DFT results

We ran PBEsol+D3 on HgCs₂SiSe₄ (I4̄2m, #121) and found that its V/N is 30.2 A^3/atom.
When rhombohedral germanium(II) telluride (uniaxial strain ∥ [112̄0]: +2%) is calculated with MS0, the V/N is 26.4 A^3/atom. Experimentally, unstrained GeTe (Fm-3m) has a volume of 27.27 Å³/atom (diffraction).
When SrCaS2O8 (R-3) is calculated with PBEsol, the V/N is 12.8 A^3/atom.
When NiPt₂Ta (I4/mmm, #139) is calculated with r²SCAN, the V/N is 14.5 A^3/atom.
We ran r²SCAN on TlAlCu₂Se₄ (I4̄, #82) and found that its V/N is 23.6 A^3/atom.
When orthorhombic tin(II) selenide (Pnma, #62) is calculated with rVV10, the V/N is 28.9 A^3/atom. Measurements on SnSe (Fm-3m) find a volume of 27.27 Å³/atom (diffraction).
We ran PET-OMat-S (machine-learned potential) on Al₂GaN₃ (P6₃mc, #186) (+0.5% biaxial strain parallel to (0001)) and found that its V/N is 11.1 A^3/atom.
When Lu₂Ba₃O₇ (I4/mmm, #139) (under 3 GPa) is calculated with PBEsol, the V/N is 15.9 A^3/atom.
When ordered CdS₀.₇₅Te₀.₂₅ (P4̄m2, #115) is calculated with vdW-DF2, the V/N is 30.6 A^3/atom.
When Cu₂BaS₂ (I4₁/amd, #141) is calculated with PBEsol, the V/N is 24.0 A^3/atom. In experiments on Cu2BaS2 (Pnma), the volume is 19.51 Å³/atom (diffraction).
When Ni₂Te (Cmcm, #63) (+1.5% biaxial strain parallel to (010)) is calculated with rVV10, the V/N is 18.4 A^3/atom.
When PbTiZrN₂ (Cmcm, #63) is calculated with SevenNet-l3i5 (machine-learned potential) (remark: doubtful: it relaxed to a cell whose proportions differ from the given one's by over 8%), the V/N is 16.7 A^3/atom.
When chalcopyrite AgGaSe2 (I-42d) (+1.6% uniaxial strain along [110]) is calculated with optB86b-vdW, the V/N is 25.1 A^3/atom. As measured, unstrained AgGaSe2 (I-42d) has a volume of 24.26 Å³/atom (diffraction).
When AgLi₃Ge₂O₆ (P2₁, #4) is calculated with r²SCAN, the V/N is 11.9 A^3/atom.
We ran MACE-MPA-0 (machine-learned potential) on Cu₆AgPt (P4/mmm, #123) and found that its V/N is 13.3 A^3/atom.
When VCdAg₂Te₄ (I4̄2m, #121) (uniaxial strain ∥ [001]: -1%) is calculated with SevenNet-0 (machine-learned potential), the V/N is 32.7 A^3/atom.
We ran r²SCAN on ordered Mg₀.₂₅Zn₀.₇₅O (Amm2, #38) and found that its V/N is 12.4 A^3/atom.
We ran HSE06 on Mg₂GeTe₄ (I4̄2m, #121) and found that its V/N is 35.3 A^3/atom.
We ran r2SCAN+D3(BJ) on ordered GaTe₀.₂₅Se₀.₇₅ (Pm, #6) and found that its V/N is 26.1 A^3/atom.
We ran HSE06 on Ti₂WO₆ (C2, #5) (remark: doubtful) and found that its V/N is 20.7 A^3/atom.
We ran HSE06 on WSrBa₂O₆ (C2/m, #12) and found that its V/N is 15.8 A^3/atom.
When Be₂FrBO₃F₂ (R32, #155) is calculated with r²SCAN, the V/N is 14.1 A^3/atom.
When AlGa₃PAs₃ (Pmm2, #25) (+1.5% biaxial strain parallel to (001)) is calculated with optB86b-vdW, the V/N is 22.9 A^3/atom.
When tungsten mononitride (WN) (Pm3̄m, #221) (+1% biaxial strain parallel to (001)) is calculated with r²SCAN, the V/N is 11.7 A^3/atom. In experiments on unstrained WN (P-6m2), the volume is 10.23 Å³/atom (diffraction).